[r2SCAN] In2Si2O7 (C2/m): a-axis length = 6.650 Å, unit-cell parameter b = 8.634 Å, unit-cell edge length c = 4.711 Å, crystallographic density Dx = 5.009 g/cm^3, ⟨dNN⟩ = 1.715 Å, ∠(a, c) of the conventional cell = 102.8 degrees; vs expt.: a = 6.626, b = 8.604, c = 4.707 Å (single crystal, 300 K, single-crystal X-ray diffraction, on the paper's own axes), density = 5112 kg/m³
[r2SCAN] Ni2Ge (P-62m): a-axis length = 6.444 Å, unit-cell edge length c = 2.932 Å, crystallographic density Dx = 8.976 g/cm^3, ⟨dNN⟩ = 2.362 Å
[r2SCAN] Si (C2/m): a-axis length = 13.84 Å, unit-cell parameter b = 3.849 Å, unit-cell edge length c = 6.337 Å, crystallographic density Dx = 2.226 g/cm^3, ⟨dNN⟩ = 2.340 Å, ∠(a, c) of the conventional cell = 96.79 degrees; vs expt.: Si (cubic, Fd-3m): density = 2.33 g/cm³ (298 K)
[r2SCAN] Ge13C (I-4m2): a-axis length = 3.905 Å, unit-cell edge length c = 38.76 Å, crystallographic density Dx = 5.372 g/cm^3, ⟨dNN⟩ = 2.380 Å, minimum first-shell distance around C = 2.208 Å, largest C–ligand distance in the first coordination shell = 2.208 Å
[r2SCAN] NbPtAl2 (P4/mmm), +1.5% uniaxial strain along [001]: a-axis length = 2.898 Å, unit-cell edge length c = 7.397 Å, crystallographic density Dx = 9.139 g/cm^3, ⟨dNN⟩ = 2.705 Å, minimum first-shell distance around Nb = 2.879 Å, largest Nb–ligand distance in the first coordination shell = 2.898 Å
[r2SCAN] Li2AlGaI8 (C2): a-axis length = 9.283 Å, unit-cell parameter b = 11.50 Å, unit-cell edge length c = 9.284 Å, crystallographic density Dx = 3.773 g/cm^3, ⟨dNN⟩ = 2.601 Å, ∠(a, c) of the conventional cell = 90.00 degrees
[r2SCAN] Ga4Al2P3As3 (P-4m2): a-axis length = 3.937 Å, unit-cell edge length c = 16.67 Å, crystallographic density Dx = 4.179 g/cm^3, ⟨dNN⟩ = 2.396 Å
[r2SCAN] Zr4LiAg (P4/mmm): a-axis length = 3.238 Å, unit-cell edge length c = 12.28 Å, crystallographic density Dx = 6.186 g/cm^3, ⟨dNN⟩ = 3.060 Å, mean interatomic distance between lithium and its 8 nearest neighbouring atoms = 3.090 Å